DFT results

Q: What does MACE-MPA-0 (machine-learned potential) give for PtNi2Si [Pmma, No. 51] (remark: doubtful: the cell's symmetry or starting geometry may have kept it from a lower structure)?
A: The enthalpy of formation is -0.37 eV/atom.

Q: What does DFT (PBEsol) give for Y2O [I41/amd]?
A: The enthalpy of formation is -2.00 eV/atom.

Q: What does HSE06 hybrid DFT give for CaSrNI [P-6m2, No. 187] (P3m1 site ordering, fraction of unlike pairs = 0%)?
A: The enthalpy of formation is -1.22 eV/atom.

Experimentally, MgNb2O6 (Pbcn) has a formation enthalpy of -2576 kJ/mol (powder, DSC heat of reaction of MgO with Nb2O5).
Task: estimate the RPA@r²SCAN result for magnesium metaniobate [P-31m, No. 162].
Answer: enthalpy of formation -2.79 eV/atom

Q: What does r2SCAN meta-GGA give for Cu6LaAs2 [P4/mmm, No. 123]?
A: The enthalpy of formation is -0.39 eV/atom.

Task: estimate the HSE06 hybrid DFT result for HfFe6Ge4Si2 [P6/mmm] (remark: doubtful: this method may have relaxed the cell to another structure than the given one).
Answer: enthalpy of formation -0.17 eV/atom

Q: What does r2SCAN meta-GGA give for Fe3Zn [Fm-3m]?
A: The enthalpy of formation is 0.04 eV/atom.

Task: estimate the r2SCAN meta-GGA result for Mo2P3 [C2/m, No. 12].
Answer: enthalpy of formation -0.54 eV/atom

Task: estimate the rev-vdW-DF2 result for PtSn2VS8 [P2/m, No. 10].
Answer: enthalpy of formation -0.55 eV/atom

Task: estimate the mBEEF result for AlAu3Mn2 [P4mm, No. 99] (remark: doubtful: it includes the strain energy of another functional's geometry).
Answer: enthalpy of formation -0.40 eV/atom

Task: estimate the r²SCAN+D3(BJ) result for AlAuS2 [P42/m, No. 84] (remark: doubtful: it relaxed to a cell whose proportions differ from the given one's by over 8%).
Answer: enthalpy of formation -0.79 eV/atom

Task: estimate the r2SCAN meta-GGA result for InNa2BS4 [I-4, No. 82].
Answer: enthalpy of formation -0.95 eV/atom

Q: What does MACE-MPA-0 (machine-learned potential) give for ZrNb2Pb3O9 [P-3m1, No. 164]?
A: The enthalpy of formation is -2.22 eV/atom.

Q: What does r2SCAN meta-GGA give for Ga4MgSr [P-6m2, No. 187]?
A: The enthalpy of formation is -0.38 eV/atom.

Task: estimate the DFT (PBEsol) result for TaLiSe3 [Pnma, No. 62].
Answer: enthalpy of formation -0.72 eV/atom

Q: What does SevenNet-0 (machine-learned potential) give for PdGd4O7 [C2/m, No. 12]?
A: The enthalpy of formation is -2.96 eV/atom.